Simulation summary

- Sc2FeSi2 (C2/m, No. 12): r2SCAN+SOC DOS near E_F (about ±0.4 eV) 0.600 states/eV per atom
- Pd5Ni(101) (P4/mmm, No. 123), 7.9 Å thick layer: DFT-HSE06 DOS near E_F (about ±0.2 eV) 0.394 states/eV per atom, spin polarization near E_F -48.82 %, largest local spin magnetic moment μ_spin 1.485 Bohr magnetons
- Bi2S2Te (R3m, No. 160), two-dimensional crystal, 2 monolayers: sX-LDA computed smallest direct gap 0.733 eV
- V(001) (Pm-3n, No. 223), 6.5 Å thick layer: MS-PBEl computed E_gap 0.00 eV [experiment: bulk V (phase not stated): band gap = 0 eV (metallic, no gap)]
- SrCuP(11-20) (P-6m2, No. 187), 18.2 Å thick layer: r2SCAN-L workfunction 2.91 eV
- LiBa2RuO6(110) (Fm-3m, No. 225), 11.3 Å thick layer: PBEsol+DMFT maximum long-time d-shell magnetic moment in the paramagnetic phase 0.945 Bohr magnetons, highest instantaneous on-site magnetic moment of the d electrons 1.858 Bohr magnetons, quasiparticle mass renormalisation 1.490
- AlB2-type TaB2 (P6/mmm), Y substituting for Ta, 6.25% Y: HISS DOS near E_F (about ±0.4 eV) 0.256 states/eV per atom
- SrCu3O4 (P4/mmm, No. 123), neutral Sr_i defect, supercell size: 32 atoms: DFT-PBEsol DOS near E_F (about ±0.4 eV) 0.323 states/eV per atom, spin polarization near E_F 30.00 %, cell spin magnetic moment 0.811 Bohr magnetons, largest local spin magnetic moment μ_spin 0.441 Bohr magnetons
- ScAgSn (P63mc, No. 186), Sb_Sn defect, 1-in-12 replacement: BEEF-vdW (remark: doubtful: it includes the strain energy of another functional's geometry) ΔE_sub -0.10 eV
- MnCo5Ga4(101) (P4/mmm, No. 123), 11.1 Å thick layer: DFT-r2SCAN (remark: doubtful) average nearest-neighbor distance 2.439 Å, z_max − z_min of the slab's atomic positions 10.76 Å, shortest nearest-neighbor distance 2.378 Å
- Fe2Co2Pd, (101) film, about 11 Å thick (on the ordered crystal's own axes), with Mn for the outermost Co: DFT-r2SCAN DOS near E_F (about ±0.2 eV) 0.547 states/eV per atom, spin polarization near E_F -51.89 %, largest local spin magnetic moment μ_spin 4.061 Bohr magnetons
- Sc5Al3 (I4/mmm), (100) surface, 6.5 Å film: r2SCAN+rVV10 computed E_gap 0.00 eV
- HfZr2SnSe8 (P-3m1, No. 164), Nb_Hf defect, 1-in-4 replacement: r2SCAN+D3(BJ) (remark: doubtful) cell spin magnetic moment 1 Bohr magnetons
- Hf3Au2CuAl3(10-10) (P-62m, No. 189), 5.8 Å thick layer: DFT (LDA) DOS near E_F (about ±0.2 eV) 0.910 states/eV per atom
- CaBiO2I(110) (Cmcm, No. 63), 10.5 Å thick layer: DFT-HSE06 specific surface energy 0.55 J m⁻²
- RbMgIrCl6 (P312, No. 149): DFT-PBEsol (remark: without LO-TO splitting) highest-frequency Γ mode without LO–TO splitting 329 1/cm
- paramontroseite VO2, Fe_V defect, 1-in-8 replacement: TM DOS near E_F (about ±0.4 eV) 0.400 states/eV per atom, spin polarization near E_F 86.47 %, cell spin magnetic moment 7 Bohr magnetons, largest local spin magnetic moment μ_spin 1.313 Bohr magnetons
- Mg3Hf2(11-20) (R-3m, No. 166), 7.9 Å thick layer: DFT-r2SCAN specific surface energy 1.37 J m⁻²
- RhPtNiAl3 (P4mm, No. 99), neutral Al_Pt defect, supercell size: 24 atoms: DFT (LDA) DOS near E_F (about ±0.4 eV) 0.359 states/eV per atom
- CsCl-type CsAu: DFT-r2SCAN unit-cell parameter a 4.279 Å [experiment: a = 4.262 Å (diffraction)]
- K2PbSeTe (P21/m, No. 11), neutral Vac_Pb defect, 40 atoms per supercell, pure elements as reference: DFT (LDA) (remark: doubtful: it includes the strain energy of another functional's geometry) formation energy 2.78 eV
- Ca2Au4AgGa3 (P-4m2, No. 115): DFT-HSE06 DOS near E_F (about ±0.4 eV) 0.339 states/eV per atom
- SrAs (P-6m2), (11-20) surface, 12.0 Å film: r2SCAN+SOC (remark: doubtful: it includes the strain energy of another functional's geometry) specific surface energy 0.85 J m⁻²
- NbSe5 (Cmcm, No. 63), two-dimensional crystal, number of layers: 1: BEEF-vdW (remark: doubtful: it includes the strain energy of another functional's geometry) formation energy -0.34 eV atom⁻¹